{"compound": "wurtzite aluminium arsenide", "space_group": "P6_3mc", "method": "LDA", "elastic constant C33 [GPa]": 154.2, "elastic constant C44 [GPa]": 32.26, "Poisson's ratio νH in the Hill approximation": 0.276, "hardness (Vickers, empirical estimate) [GPa]": 6.008, "polycrystalline longitudinal sound velocity [km/s]": 5.820, "polycrystalline transverse sound velocity [km/s]": 3.238, "experiment": "AlAs (F-43m): longitudinal speed of sound 5.7 km/s (approximate, derived from GaAs/AlAs superlattice line frequencies with elastic model, along growth axis, Raman folded acoustic phonons); AlAs (sphalerite, F-43m): microindentation hardness 5 GPa (50 g load); AlAs (zincblende, F-43m): Poisson's ratio 0.3"}
{"compound": "Ti2HfC3", "space_group": "I4/mmm", "method": "PBEsol", "elastic constant C33 [GPa]": 550.8, "elastic constant C44 [GPa]": 165.1, "orientationally averaged unscreened plasma frequency [eV]": 2.919, "ħω_p,ab [eV]": 2.814, "unscreened plasma frequency along c [eV]": 3.118, "orientation-averaged ρλ product [10⁻¹⁶ Ω m²]": 32.10}
{"compound": "NbSi2", "space_group": "P6222", "system": "on the lattice of MoSi2", "method": "PBEsol", "elastic constant C33 [GPa]": 526.1, "elastic constant C44 [GPa]": 149.4, "Poisson's ratio νH in the Hill approximation": 0.227, "polycrystalline longitudinal sound velocity [km/s]": 8.917, "polycrystalline transverse sound velocity [km/s]": 5.299, "θD from elastic constants [K]": 738.4, "experiment": "unstrained NbSi2 (P6222): Poisson's ratio 0.18 (295 K, resonant ultrasound); unstrained NbSi2 (P6422): C33 468 GPa (single crystal, resonant ultrasound spectroscopy), C44 145.3 GPa (single crystal, resonant ultrasound spectroscopy), Debye temperature 688 K (single crystal, from elastic constants by resonant ultrasound spectroscopy)"}
{"compound": "tetragonal ThIn4C4", "space_group": "I4/m", "method": "PBEsol", "elastic constant C33 [GPa]": 298.1, "elastic constant C44 [GPa]": 39.14, "Poisson's ratio νH in the Hill approximation": 0.311, "polycrystalline longitudinal sound velocity [km/s]": 4.840, "polycrystalline transverse sound velocity [km/s]": 2.535, "θD from elastic constants [K]": 335.0}
{"compound": "tetragonal Cs2BrI", "space_group": "P4/mmm", "method": "LDA", "elastic constant C33 [GPa]": 40.10, "elastic constant C44 [GPa]": 13.59}
{"compound": "tetragonal CsRbCl2", "space_group": "P4/mmm", "method": "PBE", "elastic constant C33 [GPa]": 35.81, "elastic constant C44 [GPa]": 4.41}
{"compound": "trigonal SnSi5", "space_group": "P3m1", "system": "on the lattice of GeSi5", "method": "PBEsol", "elastic constant C33 [GPa]": 199.0, "elastic constant C44 [GPa]": 42.41, "Poisson's ratio νH in the Hill approximation": 0.331, "polycrystalline longitudinal sound velocity [km/s]": 6.871, "polycrystalline transverse sound velocity [km/s]": 3.455, "θD from elastic constants [K]": 421.9}
{"compound": "Be3CoO4", "space_group": "I-42m", "method": "PBE", "elastic constant C33 [GPa]": 254.6, "elastic constant C44 [GPa]": 132.7, "maximum spin magnetic moment on a single atom [Bohr magnetons]": 2.258, "Poisson's ratio νH in the Hill approximation": 0.272, "polycrystalline longitudinal sound velocity [km/s]": 9.139, "polycrystalline transverse sound velocity [km/s]": 5.116}